At the revPBE level, Sc2YN3 (P-3m1, No. 164) shows an elastic constant C44 of 126.8 GPa, a VRH Poisson's ratio of 0.194, a longitudinal wave speed c_L in a polycrystal of 8.537 km/s, a transverse acoustic velocity v_T in polycrystalline form of 5.261 km/s and an elastic Debye temperature θ_D of 739.0 K.
According to MACE-MPA-0 (machine-learned potential), NiInCo (P3m1, No. 156) has an elastic constant C44 of 53.52 GPa, a maximum zone-centre vibrational frequency of the computational cell of 217.6 1/cm, a VRH Poisson's ratio of 0.365, a longitudinal wave speed c_L in a polycrystal of 4.230 km/s, a transverse acoustic velocity v_T in polycrystalline form of 1.952 km/s and an elastic Debye temperature θ_D of 266.9 K.
At the PET-OMat-S (machine-learned potential) level, ZnGeN2 (R3m, No. 160) shows an elastic constant C44 of 68.91 GPa, a VRH Poisson's ratio of 0.268, a longitudinal wave speed c_L in a polycrystal of 6.531 km/s, a transverse acoustic velocity v_T in polycrystalline form of 3.679 km/s and an elastic Debye temperature θ_D of 533.0 K.
According to MACE-MPA-0 (machine-learned potential), BiAgLaSb (P4/nmm, No. 129) has an elastic constant C44 of 32.86 GPa.
According to PET-OMat-S (machine-learned potential), RuCu2Al (R-3m) has an elastic constant C44 of 32.91 GPa.
At the PET-MAD-S 1.6 (machine-learned potential) level, Al3ScC3 (P63/mmc, No. 194) shows an elastic constant C44 of 146.5 GPa, a VRH Poisson's ratio of 0.162, a longitudinal wave speed c_L in a polycrystal of 10.01 km/s, a transverse acoustic velocity v_T in polycrystalline form of 6.357 km/s and an elastic Debye temperature θ_D of 918.9 K.
At the PET-MAD-S 1.6 (machine-learned potential) level, Ga3PAsSb (P3m1) (on the lattice of In3PAsSb) shows an elastic constant C44 of 28.08 GPa.
At the EAM (force field) level, Fe5Pd (P-6m2, No. 187) shows an elastic constant C44 of 34.35 GPa.
At the MACE-MPA-0 (machine-learned potential) level, ZrSnBa2O6 (P4/mmm, No. 123) shows an elastic constant C44 of 79.18 GPa.
According to GGA-PBE, Nb2TaP3 (P-6m2, No. 187) has an elastic constant C44 of 187.7 GPa.
At the MACE-MPA-0 (machine-learned potential) level, ordered Si0.5Ge0.5 (R-3m, No. 166) shows an elastic constant C44 of 41.06 GPa.
At the PET-OMat-S (machine-learned potential) level, Ti6BSn2 (P-62m, No. 189) shows an elastic constant C44 of 82.62 GPa.
At the GGA-PBE level, Pd (Fm-3m) shows an elastic constant C44 of 63.61 GPa, a VRH Poisson's ratio of 0.383, a longitudinal wave speed c_L in a polycrystal of 4.441 km/s, a transverse acoustic velocity v_T in polycrystalline form of 1.932 km/s and an elastic Debye temperature θ_D of 261.7 K. In the lab, it shows a C44 of 71.37 GPa (single crystal, 293 K, ultrasonic), a Poisson's ratio of 0.393 (polycrystal, 291 K, cast), a longitudinal speed of sound of 4540 m/s (fcc, 293 K), a transverse speed of sound of 1932 m/s (polycrystal, 293 K) and a Debye temperature of 267 K.
According to EAM (force field), Al2Cu2Ti3 (I4mm, No. 107) has an elastic constant C44 of 50.96 GPa, a VRH Poisson's ratio of 0.327, a longitudinal wave speed c_L in a polycrystal of 4.856 km/s, a transverse acoustic velocity v_T in polycrystalline form of 2.465 km/s and an elastic Debye temperature θ_D of 327.1 K.
According to MACE-MPA-0 (machine-learned potential), Ni2Co3Si10 (R-3m, No. 166) has an elastic constant C44 of 56.23 GPa.
According to PET-OMAD-S+D3(BJ) (machine-learned potential), ordered Ga0.5Al0.5N (P-4m2, No. 115) has an elastic constant C44 of 153.4 GPa.
According to vdW-DF-C09, L12 PtNi3 has an elastic constant C44 of 154.0 GPa and a max. atomic spin moment m_s of 0.674 μ_B.
According to GGA-PBE, bcc Mo has an elastic constant C44 of 102.6 GPa, a VRH Poisson's ratio of 0.300, a longitudinal wave speed c_L in a polycrystal of 6.459 km/s, a transverse acoustic velocity v_T in polycrystalline form of 3.455 km/s and an elastic Debye temperature θ_D of 457.7 K. Experimentally, it has a C44 of 109 GPa (bcc, single crystal), a Poisson's ratio of 0.307, a longitudinal speed of sound of 6475 m/s (293 K), a transverse speed of sound of 3505 m/s (293 K) and a Debye temperature of 474 K (from the elastic constants, on a single crystal).
At the MACE-MPA-0 (machine-learned potential) level, AgScOS (P3m1) shows an elastic constant C44 of 11.12 GPa, a VRH Poisson's ratio of 0.398, a longitudinal wave speed c_L in a polycrystal of 4.514 km/s, a transverse acoustic velocity v_T in polycrystalline form of 1.856 km/s and an elastic Debye temperature θ_D of 236.6 K.
According to GFN1-xTB (tight binding), 2H-Si has an elastic constant C44 of 34.58 GPa, a VRH Poisson's ratio of 0.271, a H_V (empirical estimate) of 6.753 GPa, a longitudinal wave speed c_L in a polycrystal of 8.204 km/s, a transverse acoustic velocity v_T in polycrystalline form of 4.596 km/s and an elastic Debye temperature θ_D of 543.3 K. Measurements on Si (Fd-3m) find a longitudinal speed of sound of 8.4 km/s (298 K), a transverse speed of sound of 5.41 km/s and a Debye temperature of 640 K. Measurements on Si (amorphous) find a Poisson's ratio of 0.22 (298 K) and a Knoop hardness of 1183 kgf/mm², or 11.6 GPa.
At the MACE-MPA-0 (machine-learned potential) level, NiAg (P3m1, No. 156) shows an elastic constant C44 of 28.40 GPa, a VRH Poisson's ratio of 0.345, a longitudinal wave speed c_L in a polycrystal of 4.205 km/s, a transverse acoustic velocity v_T in polycrystalline form of 2.046 km/s and an elastic Debye temperature θ_D of 280.1 K.
According to PET-OMat-S (machine-learned potential), Co8MoNbTa2 (P3m1, No. 156) has an elastic constant C44 of 79.83 GPa.
At the PET-OMat-S+D3(BJ) (machine-learned potential) level, InTe (P63/mmc, No. 194) (in the InSe lattice) shows an elastic constant C44 of 5.69 GPa and a VRH Poisson's ratio of 0.398.
According to Stillinger-Weber (force field), Hg3S2Se (I-4m2, No. 119) has an elastic constant C44 of 26.85 GPa, a VRH Poisson's ratio of 0.341, a longitudinal wave speed c_L in a polycrystal of 3.407 km/s, a transverse acoustic velocity v_T in polycrystalline form of 1.675 km/s and an elastic Debye temperature θ_D of 188.8 K.
According to AM05, CsCl-type AuY has an elastic constant C44 of 44.80 GPa, a VRH Poisson's ratio of 0.327, a longitudinal wave speed c_L in a polycrystal of 3.854 km/s, a transverse acoustic velocity v_T in polycrystalline form of 1.954 km/s and an elastic Debye temperature θ_D of 231.7 K.
At the PET-OMat-S (machine-learned potential) level, ordered Hf0.5Zr0.5In3 (I4mm, No. 107) shows an elastic constant C44 of 22.72 GPa.
According to PET-OMat-S (machine-learned potential), AlTiO3 (R3c, No. 161) has an elastic constant C44 of 84.32 GPa, a VRH Poisson's ratio of 0.301, a longitudinal wave speed c_L in a polycrystal of 8.600 km/s, a transverse acoustic velocity v_T in polycrystalline form of 4.587 km/s and an elastic Debye temperature θ_D of 714.1 K.
According to PET-OMat-S (machine-learned potential), Sn3Zr5 (P63/mcm, No. 193) has an elastic constant C44 of 43.40 GPa, a VRH Poisson's ratio of 0.292, a longitudinal wave speed c_L in a polycrystal of 4.719 km/s, a transverse acoustic velocity v_T in polycrystalline form of 2.556 km/s and an elastic Debye temperature θ_D of 299.1 K.
According to SevenNet-l3i5 (machine-learned potential), Hf3Zr2C4N (R3m) has an elastic constant C44 of 155.0 GPa, a VRH Poisson's ratio of 0.237, a longitudinal wave speed c_L in a polycrystal of 6.478 km/s, a transverse acoustic velocity v_T in polycrystalline form of 3.801 km/s and an elastic Debye temperature θ_D of 538.2 K.
At the PET-OMAD-S (machine-learned potential) level, AlGa2SbAs2 (P3m1, No. 156) shows an elastic constant C44 of 29.07 GPa.
At the MACE-MPA-0 (machine-learned potential) level, SnHf2SiO8 (I-4m2, No. 119) shows an elastic constant C44 of 28.37 GPa, a VRH Poisson's ratio of 0.378, a longitudinal wave speed c_L in a polycrystal of 6.142 km/s, a transverse acoustic velocity v_T in polycrystalline form of 2.718 km/s and an elastic Debye temperature θ_D of 395.9 K.
According to MACE-MPA-0 (machine-learned potential), TiSiO4 (P-421m) has an elastic constant C44 of 158.9 GPa.